First-principles data

formula & symmetry & case & experimental value & theory & remark & result \\
\hline
ZnCdBi$_{4}$O$_{12}$ & Pm & (100)-plane biaxial strain: +0.8% & - & PET-OMat-S+D3(BJ) (machine-learned potential) & - & energy relative to the unstrained structure 0.870 meV atom⁻¹; ⟨σ$_{∥}$⟩ (tension positive) 1.212 GPa \\
NbRu$_{3}$Al$_{2}$ & P$\bar{3}$m1 & - & - & PET-OMat-S (machine-learned potential) & without LO-TO splitting & highest phonon wavenumber at q = 0 (without LO–TO splitting) 307 1/cm \\
half-Heusler ScNiSb & - & - & - & PBE & - & Poisson's ratio (Hill) 0.235; longitudinal sound speed in the polycrystalline material 5.431 km s⁻¹; isotropic aggregate V$_{S}$ 3.197 km s⁻¹; θ$_{D}$ from the mean sound velocity 395.4 K \\
In$_{2}$Al$_{3}$As$_{5}$ & C2 & - & - & SevenNet-l3i5+D3(BJ) (machine-learned potential) & - & formation energy from the elements -0.3 eV/atom \\
ZrPCl & P-4m2 & - & - & vdW-DF-cx & - & atomic volume 21 A^3/atom \\
MoSn$_{3}$S$_{8}$ & R$\bar{3}$m & - & - & PBE & - & near-Fermi-level density of states (DOS, window half-width ≈ 0.4 eV) 0.483 states/eV per atom \\
Sr$_{2}$ScNbO$_{6}$ & Pmm2 & - & - & PBEsol & - & formation energy from the elements -3.2 eV/atom \\
1T-palladium diselenide & - & - & - & TPSS & doubtful: it includes the strain energy of another functional's geometry & ΔE relative to the pyrite structure -34.38 meV atom⁻¹ \\
rock-salt GeSe & Fm-3m & - & - & LDA & - & G$_{VRH}$ 52.01 GPa; VRH Young's modulus 125.6 GPa; elastic stiffness c11 201.5 GPa; elastic stiffness c12 6.74 GPa; elastic stiffness c44 33.25 GPa; Poisson's ratio (Hill) 0.208 \\
NbNi$_{12}$Ga$_{3}$ & P4/mmm & - & - & PBE & - & atomic volume 12 A^3/atom \\
cobalt aluminide & R$\bar{3}$m & - & - & r2SCAN+rVV10 & - & near-Fermi-level density of states (DOS, window half-width ≈ 0.2 eV) 0.615 states/eV per atom; ⟨v$_{F}$⟩ 3.518 10⁵ m/s; near-E$_{F}$ spin polarization -48.94 %; maximum local spin moment 1.787 μB \\
MgScAlO$_{4}$ & R3m & pressure: 2 GPa & - & PBEsol & - & atomic volume 11 A^3/atom \\
GeBiSbS4 & - & sheet, +3.2% biaxial strain in its plane & - & LAK & doubtful & ionization potential 6.3 eV \\
LiCrPBr & P3m1 & (0001)-plane biaxial strain: +4.5% & - & HSE06 & - & calculated electronic band gap 1.0 eV \\
Sr$_{2}$ZrPbO$_{6}$ & P4/mmm & - & - & PBE & - & atomic volume 15 A^3/atom \\
HgGaSeTe & P-6m2 & - & - & r2SCAN+rVV10 & - & near-Fermi-level density of states (DOS, window half-width ≈ 0.2 eV) 0.277 states/eV per atom \\
RuCoNi$_{2}$Si$_{8}$ & R3m & pressure: 6 GPa & - & LAK & - & calculated electronic band gap 0.0 eV \\
zinc-blende indium(III) nitride & - & (111)-plane biaxial strain: +3% & unstrained InN (P63mc): volume = 15.39 Å³/atom (diffraction) & WC & - & atomic volume 17 A^3/atom \\
GaAlNP & Pmm2 & [100] axis strained uniaxially by -1% & - & LDA & - & calculated electronic band gap 0.0 eV \\
AgCuAl & Imm2 & at 1.5 GPa & - & PBEsol & - & maximum first-shell Ag–neighbour separation r$_{max}$ 3.225 Å; relative volume variation -1.120 % \\
AgSb$_{2}$AlSe$_{5}$ & P3m1 & - & - & LDA & - & near-Fermi-level density of states (DOS, window half-width ≈ 0.2 eV) 0.184 states/eV per atom \\
GeSiO$_{4}$ & Cmmm & [100] axis strained by +1.6%, remaining dimensions unchanged & - & GW (G0W0@PBE) & - & calculated electronic band gap 5.3 eV \\
MoSi2-type FeAl$_{2}$ & - & - & FeAl2 (P-1): formation enthalpy = -18.9 kcal/mol (298 K) & PET-OMat-S (machine-learned potential) & - & formation energy from the elements -0.4 eV/atom \\
Hf3Si3N8 & R3 & +1.5% uniaxial strain along [1-100] & - & PBEsol & - & atomic volume 12 A^3/atom \\